DFT results

[GGA-PBEsol] CdZnSe2 [R3m]: lowest ω_opt(Γ) (< 0 if imaginary) = 40.74 1/cm
[MACE-MPA-0 (machine-learned potential)] Ge [P43212]: atomic volume = 22.0 A^3/atom; vs experiment: volume 20.45 Å³/atom (diffraction)
[r²SCAN+D3(BJ)] PtNbTe4 [P2/m, monoclinic]: smallest first-neighbour distance of tellurium = 2.692 angstrom, maximum first-shell Te–neighbour separation r_max = 2.805 angstrom
[DFT-LDA] Ru2Zn3 [P4132, cubic] (remark: doubtful: it includes the strain energy of another functional's geometry): ΔHf = -0.06 eV per atom
[GGA-PBE] AlScN2 [P3m1, trigonal]: ΔHf = -1.44 eV per atom
[GGA-PBEsol] CoMgO2 [R-3m, rhombohedral]: ΔHf = -1.67 eV per atom
[rev-vdW-DF2] ScB2N3 [P3m1, trigonal] (remark: doubtful: the average over energy may be far from the value at the Fermi level itself, and can even change the other way): DOS within ~0.4 eV of EF = 0.423 states/eV per atom
[r2SCAN meta-GGA] Zr2MgN3I [P4/mmm, tetragonal]: single-crystal elastic constant C33 = 142.0 GPa, single-crystal elastic constant C44 = 26.07 GPa, VRH Poisson's ratio = 0.286, vL (polycrystal) = 5.706 km s⁻¹, S-wave velocity of the polycrystalline material = 3.125 km s⁻¹, θD^el = 415.9 K
[PET-OMAD-S (machine-learned potential)] TiO2-II, -1.5% (001) biaxial strain: total energy per atom referenced to zero strain = 5.276 meV atom⁻¹, mean biaxial stress (tension positive) = -5.756 GPa
[TPSS] CdF2 [P3121] (remark: doubtful: it includes the strain energy of another functional's geometry): relative energy E_rel (reference: P6222 structure) = 5.11 meV atom⁻¹
[SCAN] HfTa2Si6 [C222, orthorhombic]: DOS within ~0.2 eV of EF = 0.198 states/eV per atom
[GGA-PBE] ZnCdSeTe [Pmm2, orthorhombic]: atomic volume = 29.6 A^3/atom
[GGA-PBE] Ba2ZrTiO6 [Fm-3m], +4.5% biaxial strain in the (001) plane: total energy per atom referenced to zero strain = 47.47 meV atom⁻¹, mean biaxial stress (tension positive) = 11.26 GPa
[PET-OMAD-S (machine-learned potential)] NiPtGeSi [P21/m, monoclinic], -1.5% (100) biaxial strain: total energy per atom referenced to zero strain = 3.900 meV atom⁻¹, mean biaxial stress (tension positive) = -2.949 GPa
[PBE+U] filled skutterudite Fe4GdAs12: net magnetic moment μ = 0.36 μ_B/atom
[GGA-PBE] AlGaSb2 [P-4m2, tetragonal], at 1 gigapascals: lattice parameter a = 4.375 angstrom, c-axis length = 6.173 angstrom, density ρ = 4.782 g/cm^3, mean NN distance = 2.676 angstrom, smallest first-neighbour distance of gallium = 2.676 angstrom, maximum first-shell Ga–neighbour separation r_max = 2.676 angstrom
[GGA-PBEsol] CsHgAs3O6 [R3], +2% biaxial strain in the (0001) plane, other dimensions held: harmonic average of the effective mass of holes over crystal directions = 0.945 m_e, total energy per atom referenced to zero strain = 1.968 meV atom⁻¹, mean biaxial stress (tension positive) = 0.984 GPa
[GGA-PBE] CuSnO2, sheet, +2.4% biaxial strain in its plane: DOS within ~0.2 eV of EF = 0.314 states/eV per atom
[PBE0] SnCe2SiO8 [I-4m2, tetragonal], +2% (110) biaxial strain: computed E_gap = 3.57 eV
[SCAN] TiHfN2 [P4/mmm, tetragonal]: atomic volume = 10.5 A^3/atom
[MACE-MPA-0 (machine-learned potential)] LiNbO2 [P63/mmc], +1% biaxial strain in the (0001) plane: total energy per atom referenced to zero strain = 2.871 meV atom⁻¹, mean biaxial stress (tension positive) = 4.492 GPa
[GGA-PBEsol] AgTi [P4/nmm, tetragonal]: DOS within ~0.2 eV of EF = 0.564 states/eV per atom, average Fermi velocity = 4.147 10⁵ m/s, melting temperature = 1299 K; vs experiment: melting point 1020 °C, or 1293 K (γTiCu type, incongruent, peritectic)
[GGA-PBEsol] RuSrS3 [Imma, orthorhombic]: density ρ = 4.797 g/cm^3, mean NN distance = 2.460 angstrom, lattice parameter a = 6.319 angstrom, cell length b = 9.048 angstrom, c-axis length = 6.899 angstrom, average distance from the S site to its 2 nearest neighbors = 2.378 angstrom
[GGA-PBE] cubic K3Sb [Fm-3m], at 3 GPa (remark: without LO-TO splitting): highest-frequency Γ mode without LO–TO splitting = 136 1/cm